Calculated properties

At the Stillinger-Weber (force field) level, ZnHg3S4 in R3m shows a Hill-averaged shear modulus GH of 26.66 GPa, a modulus of elasticity (Hill average) of 71.85 GPa, an elastic stiffness constant C11 of 118.2 GPa, an elastic stiffness constant C12 of 59.72 GPa, an elastic stiffness constant C13 of 57.44 GPa and an elastic stiffness constant C33 of 122.3 GPa.
At the PBEsol level, CaAlLaAg in P4mm shows a theoretical band gap Eg of 0.00 eV.
According to LC-ωPBE, Ag2ZnSnS4 in I-4 (at 2 GPa) has a theoretical smallest direct gap of 6.795 eV.
According to vdW-DF2, ScAl3N4 in Pm has a V/N of 11.9 Å3/atom.
According to SevenNet-l3i5 (machine-learned potential), HfMoSi2C4 in P3m1 (+1% biaxial strain in the (0001) plane) (remark: without LO-TO splitting) has a highest-frequency Γ mode without LO–TO splitting of 864 cm^-1.
At the r2SCAN level, SrNi2Si2 in I4/mmm (-3.6% biaxial strain in the (001) plane) shows a cell parameter a of 3.903 angstrom, a lattice constant c of 10.75 angstrom, a crystallographic density Dx of 5.297 g/cm^3, an average nearest-neighbor distance of 2.439 angstrom, a smallest first-neighbour distance of silicon of 2.256 angstrom and a maximum first-shell bond length around silicon of 2.256 angstrom.
At the r2SCAN level, GeSi3 in Pmma (+2% uniaxial strain along [100]) shows a V/N of 21.0 Å3/atom.
According to HSE12s, PbZn4SSe4 in R3m has a theoretical smallest direct gap of 1.710 eV and a hole effective mass mh* harmonically averaged over directions of 0.455 m₀.
According to SevenNet-l3i5 (machine-learned potential), Cu2ZnSiO4 in C2/m has a Hill-averaged shear modulus GH of 53.22 GPa, a modulus of elasticity (Hill average) of 142.2 GPa, a Poisson's ratio from the Hill-averaged bulk and shear moduli of 0.336, a longitudinal wave speed cL in a polycrystal of 6.269 km s⁻¹, a vt (polycrystal) of 3.117 km s⁻¹ and a Debye temperature ΘD from the average sound velocity of 471.4 K.
At the r2SCAN level, Zr3Pb in Cmcm shows a lowest q = 0 optical phonon frequency ν_opt (minus sign if imaginary) of 74.81 cm^-1.
At the r²SCAN0 level, CuAlTe2 in I-42d (+1.5% biaxial strain in the (100) plane) shows a theoretical band gap Eg of 3.13 eV. Experiment gives unstrained CuAlTe2 (I-42d) a band gap of 2.06 eV.
At the LDA level, RbGaBr2Cl in P-1 (remark: doubtful) shows a hole effective mass mh* harmonically averaged over directions of 1.797 m₀.
According to r2SCAN, ZnPbSn2Te4 in P2/m has a V/N of 30.7 Å3/atom.
According to MS1, Y4In3GaSe2 in Pm (remark: doubtful: it includes the strain energy of another functional's geometry) has a ΔH_mix relative to Y2Ga2Se (R-3m) and Y2In2Se (R-3m) of 8.499 meV per atom.
According to PBEsol, NaIBr2 in R-3m has an elastic stiffness constant C44 of -0.24 GPa.
According to r²SCAN+SOC, Au2AgCuIn2 in P-4m2 has a V/N of 20.9 Å3/atom.
According to LDA, BiSbO4 in I41/a has a lowest q = 0 optical phonon frequency ν_opt (minus sign if imaginary) of 59.96 cm^-1.
At the LDA level, Zr2VB4 in Immm (on the lattice of Ta2VB4) shows a theoretical band gap Eg of 0.00 eV.
According to r2SCAN, GaAl3P2As2 in Amm2 has a maximum first-shell bond length around gallium of 2.443 angstrom.
According to r²SCAN0, Mg2Si in Fm-3m (-1% uniaxial strain along [111]) has a theoretical band gap Eg of 1.29 eV. When unstrained Mg2Si (antifluorite, Fm-3m) is measured, the band gap is 0.78 eV.
At the PBEsol level, Mg2SnSiN4 in I-4 shows an εs of 9.5.
According to r2SCAN, In3AlAs4 in Pm (remark: without LO-TO splitting) has a highest-frequency Γ mode without LO–TO splitting of 338 cm^-1.
According to MS0, ZnLaNi2As2 in P-3m1 has a V/N of 16.4 Å3/atom.
At the PBEsol level, TaNb in Fd-3m shows a Debye temperature ΘD from the average sound velocity of 270.3 K. When TaNb (alloy, Im-3m) is measured, the Debye temperature is 239 K (calorimetric, T³ term of normal-state heat capacity).
According to HSE06, BeHg2ZnTe4 in Pmm2 has an electron effective mass of 0.09 m₀.
At the PBEsol level, Sn3Pb5O12 in P1 (+1% biaxial strain in the (001) plane, other dimensions held) (remark: doubtful) shows an εs of 27.5.
At the r2SCAN level, RhZn2In in I-4m2 shows a V/N of 15.3 Å3/atom.
At the r²SCAN+rVV10 level, LaRuIrB2 in I-4m2 (on the lattice of LaRuCoB2) shows an average DOS within approximately ±0.2 eV of the Fermi level of 0.427 states/eV per atom.
At the r²SCAN+D3(BJ) level, AgNCO in P21/m (remark: without LO-TO splitting) shows a highest-frequency Γ mode without LO–TO splitting of 2245 cm^-1. When AgNCO (P21/m) is measured, the highest zone-centre phonon is 2152 cm⁻¹ (powder, FT-IR absorption).
According to rSCAN, NaGeCl3 in R3c has a heat of formation of -1.37 eV atom⁻¹.
At the r2SCAN level, YH2S2Cl in P21/m shows an εs of 6.9.
At the r²SCAN+rVV10 level, Zn2ZrO4 in Fd-3m shows a V/N of 11.6 Å3/atom.